monoclinic Al₇Nb₂Ni₂Ta (Cm), under uniaxial strain of -3% in the [010] direction | PET-OMat-S (machine-learned potential) | E_strained − E_unstrained 12.30 meV/atom | σ (uniaxial, tension positive) -8.959 GPa
Ru3PdGa4 (R-3m) | SevenNet-l3i5 (machine-learned potential) (remark: without LO-TO splitting) | highest phonon wavenumber at q = 0 (without LO–TO splitting) 202 cm⁻¹
triclinic Cl₁₀H₆Pb₄Si₄ (P1̄), under uniaxial strain of -2.4% in the [100] direction | rVV10 | average volume per atom 24.8 Å3/atom
monoclinic C₁₂H₈O₂S (C2/c), at a pressure of 1.5 GPa | HSE06+D3 | longest O bond length in the first coordination shell 1.434 Å | relative change in volume ΔV/V_0 -9.254 %
Pt2Mo-type Ni₂V (Immm), strained +1.5% in shear between [010] and [100] | DFT-HSE06 | calculated band gap E_g 0.00 eV
cubic Se₈TiZr₃ (P4̄3m) | HSE12 (remark: doubtful) | m_e* 0.86 m0
Zr3PtNiCuAl3 (P-6) | DFT-r2SCAN | C33 189.4 GPa | C44 100.5 GPa | VRH Poisson's ratio 0.296 | aggregate compressional wave velocity V_P 5.694 km s⁻¹ | speed of sound (shear waves, polycrystal) 3.064 km s⁻¹ | θ_D^el 398.6 K
Fe2AuPdNi4 (P4/mmm) | DFT-r2SCAN | total magnetic moment per atom 1.23 Bohr magnetons per atom
tetragonal CuOsSc₂ (P4/mmm) | PET-OMat-S (machine-learned potential) | ΔH_f -0.41 eV/atom
rhombohedral AsP₃ (R3m), biaxially strained by -2.25% in the (0001) plane, cell otherwise fixed | HSE06+D3(BJ) | calculated band gap E_g 0.00 eV
rhombohedral CS₁₄ (R3̄m), at a pressure of 1.5 GPa | MACE-MPA-0+D3(BJ) (machine-learned potential) (remark: doubtful: it relaxed to a cell whose proportions differ from the given one's by over 8%) | softest optical mode frequency at q = 0 (negative if unstable) 31.03 cm⁻¹
Ca2MoO5 (C2) | DFT-r2SCAN | m_e* 3.39 m0
orthorhombic RuTa₆W₅ (Immm) | DFT-HSE06 | average volume per atom 16.6 Å3/atom
trigonal Pt₄S₃Se₇Sn (P3m1), (0001)-plane biaxial strain: -0.75% | rev-vdW-DF2 | average volume per atom 20.8 Å3/atom
monoclinic Al₃Ga₃N₇Sc (Cm) | DFT-HSE06 | calculated band gap E_g 4.00 eV
trigonal SSe₉Zr₅ (P3m1), (0001)-plane biaxial strain: -3% | HSE06+D3 | strain component in the direction normal to (0001) 1.054 %
monoclinic Mg₂S₂SeTeZn₂ (Pm) | DFT-HSE06 | average volume per atom 24.4 Å3/atom
ZrPd2Sb (P63/mmc), on the lattice of ZrNi2Sb | PBEsol+SOC | electronic DOS in a window of about ±0.2 eV centered on the Fermi energy 0.535 states/eV per atom
tetragonal HfIn₅Rh (P4/mmm), at a pressure of 2 GPa | vdW-DF-cx | electronic DOS in a window of about ±0.2 eV centered on the Fermi energy 0.405 states/eV per atom
tetragonal Ga₂Hf₂IrMn₂Rh (P4̄m2) | DFT-r2SCAN | ΔH_f -0.56 eV/atom
K2TaBr6 (Fm-3m) | DFT-PBEsol | VRH Poisson's ratio 0.288 | aggregate compressional wave velocity V_P 2.370 km s⁻¹ | speed of sound (shear waves, polycrystal) 1.292 km s⁻¹ | θ_D^el 137.1 K
HfNbMoS6 (R3) | r²SCAN+rVV10 (remark: not the ground state) | unit-cell parameter a 6.033 Å | lattice constant c 17.52 Å | mass density 5.048 g/cm^3 | mean nearest-neighbour distance 2.476 Å
rhombohedral MoNb₂O₆Ti (R3), in the TiV₂MoO₆ lattice | DFT-PBEsol | mean nearest-neighbour distance 1.958 Å | Nb-site bond length averaged over the 6 nearest neighbours 2.037 Å
orthorhombic Na₃O₄Pu (Fmmm), (001)-plane biaxial strain: +2.4% | PBE0 | largest on-site spin moment 2.744 Bohr magnetons | E_strained − E_unstrained 6.172 meV/atom | average in-plane stress (σ_xx + σ_yy)/2 (tensile > 0) 3.049 GPa
trigonal Mg₃Se₂Te (P3m1) | DFT (LDA) | reciprocal of the direction-averaged inverse hole effective mass 0.468 m0
tetragonal NbRu₂Ti₃ (P4/mmm) | PET-OMat-S (machine-learned potential) | B_0 174 GPa
alpha-cristobalite GeO2 (P41212), +2% uniaxial strain along [100] | DD-RSH-CAM | calculated smallest valence-to-conduction band gap at the same k-point 8.265 eV; vs expt.: unstrained GeO2 (rutile, P42/mnm): band gap = 4.68 eV (10 K, optical absorption)
AgCo4 (I4/m) | PBEsol+DMFT | max. long-lived d moment (PM state) 1.016 Bohr magnetons | largest unscreened (instantaneous) d-shell local moment 1.671 Bohr magnetons | quasiparticle mass renormalization 2.877
triclinic Au₄S₆SeTe (P1) | DFT-HSE06 | calculated band gap E_g 1.71 eV
cubic Laves phase YCo2 (Fd-3m), -0.8% biaxial strain in the (111) plane | DFT-PBEsol | total magnetic moment per atom 0.53 Bohr magnetons per atom; vs expt.: unstrained YCo2 (amorphous): saturation moment per atom = 1.07 μB (approximate, moment per Co atom)
tetragonal CuHf₄Mn (P4/mmm) | MS-B86bl | electronic DOS in a window of about ±0.2 eV centered on the Fermi energy 0.944 states/eV per atom | largest on-site spin moment 0.000 Bohr magnetons
monoclinic PdPt₅Se₁₂ (C2/m) | rev-vdW-DF2 | average volume per atom 21.6 Å3/atom